Simulation summary

Task: estimate the DFT-LDA result for Ni2CoMgC (space group P4/mmm) ([100]–[001] shear strain: +4.5%).
Answer: density of states at the Fermi level 0.729 states/eV per atom, energy relative to the unstrained cell 5.408 meV/atom and shear stress 3.590 GPa

Task: estimate the vdW-DF-C09 result for SnGeSe4 (space group P-3m1).
Answer: volume 24.3 Å³/atom

Q: What does r2SCAN meta-GGA give for a sheet of TaS2 (+2% biaxial strain in its plane)?
A: The density of states within about 0.2 eV of the Fermi level is 0.777 states/eV per atom, the energy relative to the unstrained cell is 13.38 meV/atom and the mean in-plane stress, positive in tension is 3.158 N/m.

Task: estimate the DFT-LDA result for CsCl-type AlIr (at p = 6 GPa).
Answer: density of states within about 0.2 eV of the Fermi level 0.262 states/eV per atom and mean Fermi velocity 4.640 10⁵ m/s

Task: estimate the PET-MAD-S 1.6 (machine-learned potential) result for L12 TaRh3 (space group Pm-3m).
Answer: lowest optical phonon at the zone centre (negative if imaginary) 123.7 cm⁻¹

Task: estimate the DFT-LDA result for open-framework Si (Si24) (space group Cmcm) (-2.25% biaxial strain in the (001) plane).
Answer: volume 20.4 Å³/atom
In experiments on unstrained Si (Fd-3m), the volume is 20.02 Å³/atom (298 K, diffraction).

Q: What does HSE06@PBE give for rutile HfO2 (under biaxial strain of +1.6% in the (001) plane)?
A: The computed band gap is 5.72 eV.
Measurements on unstrained HfO2 (phase not stated) find a band gap of 6.0 eV.

Task: estimate the r2SCAN meta-GGA result for Pd2GeSi (space group Pmc2_1) (remark: doubtful: it includes the strain energy of another functional's geometry).
Answer: energy of formation -0.45 eV/atom